DFT results

* Ni5Sn [C2/m], spins alternating (010) planes: BEEF-vdW density of states N(E) averaged over approximately E_F ± 0.4 eV 1.474 states/eV per atom, highest spin moment of any atom 0.000 Bohr magnetons
* CdZn2STe2 [C222], biaxially strained by -2% in the (001) plane: MACE-MPA-0 (machine-learned potential) elastic strain energy 3.937 meV atom⁻¹, mean in-plane normal stress in the tension-positive convention -1.276 GPa
* GaAl4BP6 [Cm], +3% strain along the [010] axis, no transverse cell relaxation: r²SCAN average nearest-neighbor distance ⟨d_NN⟩ 2.255 Å, shortest P–neighbor distance in the first coordination shell 1.997 Å, longest P bond length in the first coordination shell 2.439 Å
* Zn3SnS4 [Pm-3m]: r²SCAN formation energy from the elements -0.54 eV per atom
* CrCoPt2 [P4/mmm], biaxially strained by +1.5% in the (001) plane: HSE12s (remark: doubtful: it relaxed to a cell whose proportions differ from the given one's by over 8%) volume 14.9 Å^3/atom; vs experiment: unstrained CrCoPt2 (P4/mmm): volume 13.66 Å³/atom (diffraction)
* CoRuCu10 [Pm]: r²SCAN (remark: doubtful) highest spin moment of any atom 2.012 Bohr magnetons, relative energy vs. Cm ordering -0.586 meV atom⁻¹
* Ti4Ru8SnGe3 [Pm-3m]: GGA-PBEsol volume 14.0 Å^3/atom
* Cr3GaTiSe8 [R3m], magnetic moments in a 120° arrangement: AM05 highest spin moment of any atom 2.714 Bohr magnetons, magnetic energy difference ΔE vs. the FM-start calculation 44.39 meV per Cr atom
* W2ZrS5Te [P3m1]: rVV10 volume 21.1 Å^3/atom
* Mg2CrTaN4 [P2/m], uniaxially strained by +0.75% along [100]: r²SCAN calculated VBM–CBM gap 0.65 eV
* MnPt4Ni4 [I4/mmm]: PET-OMat-S (machine-learned potential) formation energy from the elements -0.13 eV per atom
* Ta4OsFe3 [P4/mmm]: r²SCAN ρ_calc 15.09 g/cm3, average nearest-neighbor distance ⟨d_NN⟩ 2.675 Å, cell parameter a 4.383 Å, lattice parameter c 6.199 Å, ⟨d⟩ from the Os site to its 8 NNs 2.702 Å
* CoS2O7 [P-1]: PET-OMat-S (machine-learned potential) lowest optical-branch frequency at the BZ center (negative for an imaginary mode) 58.80 cm^-1
* Ca2MgSi2Se7 [P-421m]: SCAN median optical transition energy 6.106 eV
* MoSTe [P3m1]: r2SCAN+rVV10 ρ_calc 6.547 g/cm3, average nearest-neighbor distance ⟨d_NN⟩ 2.525 Å, cell parameter a 3.337 Å, lattice parameter c 20.17 Å, ⟨d⟩ from the Mo site to its 3 NNs 2.404 Å
* Sr2UP2O10 [C2/m]: LDA+U (remark: doubtful) average electron effective mass 8.08 m_e
* CsYHgSe3 [Cmcm], -0.75% uniaxial strain along [010]: GW (G₀W₀@HSE06) calculated VBM–CBM gap 2.82 eV; vs experiment: unstrained CsYHgSe3 (Cmcm): band gap 2.54 eV (single crystal, (001) face, single-crystal optical absorption)
* WV2C [Cmcm]: WC (remark: doubtful: it includes the strain energy of another functional's geometry) formation energy from the elements -0.30 eV per atom
* Al2NP [R3m], biaxially strained by +0.8% in the (10-10) plane: PET-MAD-S 1.6+D3(BJ) (machine-learned potential) elastic strain energy 1.655 meV atom⁻¹, mean in-plane normal stress in the tension-positive convention 2.181 GPa
* Co3PtNi2 [I41/amd], biaxially strained by +2.4% in the (001) plane: r²SCAN magnetic moment 1.26 μ_B/atom
* RbGaHf2O6 [P4/mmm]: GGA-PBEsol average electron effective mass 0.44 m_e
* BaAuSeF [P4/nmm]: GGA-PBEsol average electron effective mass 0.21 m_e
* Al5N2As2Sb [R3m]: PET-OMAD-S (machine-learned potential) bulk modulus B_0 77 GPa
* Cu2SnSb [P-6m2]: PET-OMat-S (machine-learned potential) C44 32.79 GPa, Hill-averaged Poisson ratio 0.347, polycrystalline longitudinal elastic wave velocity v_l 3.717 km/s, S-wave velocity of the polycrystalline material 1.800 km/s, Debye temperature (elastic) 223.8 K
* CaLaAuZn [F-43m]: PET-OMAD-S (machine-learned potential) bulk modulus B_0 57 GPa
* C8H6N2O2S4 [P-1]: rVV10 hole conductivity effective mass (directional harmonic mean) 0.745 m_e
* Rb3KCu2Sb2 [Pm], uniaxially strained by -1.2% along [100]: GGA-PBEsol elastic strain energy 0.223 meV atom⁻¹, stress along the uniaxial loading direction (positive for tension) -0.126 GPa
* Sb2O3 (antimony sesquioxide) [P63mc]: TM volume 13.5 Å^3/atom; vs experiment: Sb2O3 (Fd-3m): volume 17.34 Å³/atom (diffraction)
* CeRhIn [P-62m], biaxially strained by +1.5% in the (0001) plane: PET-OMat-S (machine-learned potential) elastic strain energy 3.292 meV atom⁻¹, mean in-plane normal stress in the tension-positive convention 1.534 GPa
* LiNbCoAl [F-43m]: SG4 hole conductivity effective mass (directional harmonic mean) 0.371 m_e, G_Hill 101.2 GPa, Young's modulus (Voigt–Reuss–Hill average) 249.3 GPa, C11 263.3 GPa, C12 100.3 GPa
* α-Y2Si2O7 [P-1], -0.5% uniaxial strain along [001]: r²SCAN volume 11.9 Å^3/atom; vs experiment: unstrained Y2Si2O7 (P-1): volume 11.89 Å³/atom (diffraction)
* Fe2Pt3Ni7 [C2/m]: SevenNet-l3i5 (machine-learned potential) bulk modulus B_0 192 GPa